Simulation summary

- Rh-Cu compound Rh3Cu2 (space group R-3m, no. 166): r2SCAN formation energy 0.0 eV/atom
- Cd3MgSe2Te2 (space group Cmm2, no. 35): LDA (remark: doubtful: it includes the strain energy of another functional's geometry) formation energy -0.5 eV/atom
- HfSiO4 (hafnium orthosilicate) (space group F-43m, no. 216): LDA (remark: doubtful: it includes the strain energy of another functional's geometry) formation energy -3.3 eV/atom [experimental value: HfSiO4 (I41/amd): formation enthalpy -2050 kJ/mol (powder, 298 K, drop solution calorimetry)]
- V4AuAlGe2 (space group P-6m2): AM05 (remark: doubtful: it includes the strain energy of another functional's geometry) formation energy 0.0 eV/atom
- HfS12Se4TaW6 (space group Imm2, no. 44): rVV10 formation energy -0.8 eV/atom
- Ba2WAuO6 (space group C2/m): PBEsol formation energy -2.2 eV/atom
- Se4Ta2Te2Zr (space group P3m1, no. 156): HSE06 (remark: doubtful: it includes the strain energy of another functional's geometry) formation energy -0.9 eV/atom
- tin antimonide (SnSb3) (space group R-3m, no. 166): HSE06 formation energy 0.0 eV/atom